At the r²SCAN level, MoCoSi<sub>4</sub> (space group No. 166) (pressurized to 1.5 GPa) shows an a-axis length of 3.615 angstrom, a c lattice constant of 22.19 angstrom, a D<sub>calc</sub> of 5.300 g/cm³, an average nearest-neighbor distance of 2.298 angstrom and a mean Mo-site bond distance (CN = 8) of 2.613 angstrom. According to LDA, Li<sub>4</sub>YTaO<sub>6</sub> (space group No. 5) (remark: doubtful: it includes the strain energy of another functional's geometry) has a formation energy per atom of -2.95 eV/atom. At the rigid-ion Morse (force field) level, ordered Sn<sub>0.5</sub>Ge<sub>0.5</sub>O<sub>2</sub> (space group No. 30) (biaxial ε<sub>∥</sub> = +3%, (001) plane) shows an average volume per atom of 11.0 Å³/atom. At the PBE level, LaAgTa<sub>2</sub>O<sub>7</sub> (space group No. 119) (uniaxially strained by -3% along [110]) shows an average electron effective mass of 0.52 m₀. According to revTPSS, ordered CuCrP<sub>0.5</sub>As<sub>0.5</sub> (space group No. 99) (strained +5.4% in shear between [110] and [001]) has a mean density of states in a window of roughly ±0.2 eV centred on E<sub>F</sub> of 0.403 states/eV per atom, a spin polarisation near the Fermi level of 0.05 % and a largest local spin magnetic moment μ<sub>spin</sub> of 2.669 μB. According to LDA, HCl (space group I4mm) (at 2 GPa) has an average volume per atom of 14.2 Å³/atom. Measurements on HCl (Cmc21) at ambient pressure find a volume of 19.77 Å³/atom (diffraction). At the vdW-DF level, RbK₂Mn₂F₇ (space group #139) (remark: not the ground state) shows an average electron effective mass of 2.87 m₀. At the LDA level, a 2D form of molybdenum ditelluride shows an average electron effective mass of 0.55 m₀. At the PBE level, ordered Sn<sub>0.75</sub>Ge<sub>0.25</sub>O<sub>2</sub> (space group No. 65) shows an a-axis length of 6.695 angstrom, a lattice parameter b of 6.725 angstrom, a c lattice constant of 6.328 angstrom, a D<sub>calc</sub> of 6.490 g/cm³ and an average nearest-neighbor distance of 1.996 angstrom. At the rigid-ion Morse (force field) level, Ba<sub>2</sub>SrTi<sub>3</sub>O<sub>9</sub> (space group No. 65) (biaxial ε<sub>∥</sub> = +1%, (001) plane) shows an average volume per atom of 12.7 Å³/atom. According to PBE, ordered PtGe<sub>0.5</sub>Si<sub>0.5</sub> (space group No. 11) has an average volume per atom of 16.2 Å³/atom. At the optB88-vdW level, Sn<sub>3</sub>NbS<sub>5</sub>Se<sub>3</sub> (space group No. 156) shows a formation energy per atom of -0.34 eV/atom.